Calculated properties

According to PBEsol, rhombohedral BaCaPtAl (R3m) has a density of electronic states g(E) within roughly 0.2 eV on either side of the Fermi level of 0.962 states/eV per atom, a Fermi velocity averaged over the Fermi surface of 3.192 10⁵ m/s, a modulus of rigidity (Hill average) of 4.69 GPa, a Young's modulus (Voigt–Reuss–Hill average) of 13.18 GPa, an elastic constant C11 of 47.19 GPa and an elastic constant C12 of 39.55 GPa. According to PBEsol, orthorhombic SnGe₅C₂ (Cmm2) (under an applied pressure of 2 GPa) (remark: doubtful: the cell's symmetry or starting geometry may have kept it from a lower structure) has a longest center-to-vertex distance in the Ge coordination polyhedron of 2.514 Å and a volumetric change of -2.051 %. At the r²SCAN level, orthorhombic Ba₂Au (Amm2) shows a ΔE_f of -0.5 eV atom⁻¹. At the r²SCAN level, ZrCo2Al (I4/mmm) shows a density of electronic states g(E) within roughly 0.4 eV on either side of the Fermi level of 0.424 states/eV per atom, a near-E_F spin polarization of 59.77 % and a maximum local spin moment of 0.797 Bohr magnetons. According to SCAN, tetragonal Zr₂Rh₂BiSb (P-4m2) has a calculated E_gap of 1.3 eV. At the PBEsol level, Ca3In2Al (Cmmm) shows a compression modulus of 39 GPa. At the PBEsol level, trigonal BaBeAsH (P3m1) shows a highest Γ-point phonon frequency of the simulation cell of 1477 cm-1. At the HSEsol+SOC level, cubic LiCu₃TiTe₄ (P-43m) (+3% (111) biaxial strain) (remark: without LO-TO splitting) shows a highest optical phonon frequency at Γ of 303 cm-1. According to LDA, B1 zinc monoxide has a calculated min. direct gap of 2.666 eV. Measurements on ZnO (P63mc) find a band gap of 3.3 eV (298 K). According to r²SCAN, rhombohedral K₃TaSeTe₃ (R3m) has an average volume per atom of 38 Å³ per atom. At the PET-MAD-S 1.6 (machine-learned potential) level, tetragonal CuGa₃P₂Te₂ (P-4m2) shows an elastic constant C44 of 47.74 GPa, a ν_VRH of 0.258, a polycrystalline P-wave velocity of 4.643 km/s, a transverse wave speed c_T in a polycrystalline solid of 2.652 km/s and a Debye temperature from elastic constants of 305.9 K. According to HSE06, rhombohedral Sc₂In₂AlN₅ (R3m) (under an applied pressure of 4 GPa) has a calculated min. direct gap of 3.537 eV. At the PET-OMat-S+D3(BJ) (machine-learned potential) level, trigonal Cs₂CaO₂ (P-3m1) shows a modulus of rigidity (Hill average) of 34.72 GPa, a Young's modulus (Voigt–Reuss–Hill average) of 69.29 GPa, an elastic constant C11 of 83.56 GPa, an elastic constant C12 of 21.72 GPa, an elastic constant C13 of -3.69 GPa and an elastic constant C33 of 37.43 GPa. According to OFR2, monoclinic MgH₄O₂Br₂ (C2/m) has a ΔE_f of -1.3 eV atom⁻¹. At the PBEsol level, trigonal SrHfV₂O₈ (P-3m1) (remark: without LO-TO splitting) shows a highest optical phonon frequency at Γ of 974 cm-1. At the LDA level, monoclinic Mo₂SnPbO₈ (P2₁) shows a calculated E_gap of 3.3 eV. At the r²SCAN level, K2CsOI (P4/mmm) shows a lowest zone-centre optic mode frequency (negative when imaginary) of 28.02 cm-1. According to HSE06, orthorhombic Mg₂CdNi₃Zn₂ (Immm) (in the Mg₂CdPd₃Zn₂ lattice) has a calculated E_gap of 0.0 eV. At the r²SCAN level, orthorhombic IrRh₃ (Cmmm) shows an average volume per atom of 14 Å³ per atom. According to r²SCAN, tetragonal Cd₃BeN₂O (P4/mmm) has a density of electronic states g(E) within roughly 0.2 eV on either side of the Fermi level of 0.078 states/eV per atom. At the N12 level, rhombohedral LuCuO₂ (R-3m) shows an elastic constant C33 of 310.7 GPa, an elastic constant C44 of 16.06 GPa and a ν_VRH of 0.363. At the optB88-vdW level, tetragonal LiZn₂AlS₄ (I-42m) (remark: doubtful: it includes the strain energy of another functional's geometry) shows a ΔE_f of -1.2 eV atom⁻¹. At the r²SCAN level, rhombohedral CdInPSe (R3m) (-1.5% [0001] uniaxial strain) shows a mean strain normal to the load axis of 0.411 %. At the HSE06 level, SrNiAgZn (R3m) shows an average volume per atom of 22 Å³ per atom. According to PBEsol, MgS (F-43m) (remark: without LO-TO splitting) has a highest optical phonon frequency at Γ of 334 cm-1. Measurements on MgS (Fm-3m) find a highest zone-centre phonon of 240 cm⁻¹ (infrared spectroscopy). At the r²SCAN level, tetragonal Ca₂P (I4₁/amd) shows a ΔE_f of -1.0 eV atom⁻¹. According to PBEsol, rhombohedral In₄AsSb₃ (R3m) has a ΔE_f of -0.1 eV atom⁻¹. At the HSE06 level, orthorhombic ZrVMo (Imma) shows a density of electronic states g(E) within roughly 0.2 eV on either side of the Fermi level of 0.885 states/eV per atom. According to SevenNet-l3i5 (machine-learned potential), trigonal TiGe₂O₆ (P-31m) has a lowest zone-centre optic mode frequency (negative when imaginary) of 151.6 cm-1. According to r2SCAN+SOC, tetragonal BaMg₂Cu₂ (I4/mmm) (+0.75% [001] uniaxial strain) has an average volume per atom of 24 Å³ per atom. According to r²SCAN, triclinic MgZnSi₂Sb₃P (P1) has a conduction-band effective mass of 0.18 m₀. At the PET-OMAD-S (machine-learned potential) level, tetragonal Ca₃Zn₂Ga (P4/mmm) (+0.5% (100) biaxial strain) shows a strain energy of 0.206 meV/atom and an average in-plane stress (tensile positive) of 0.278 GPa.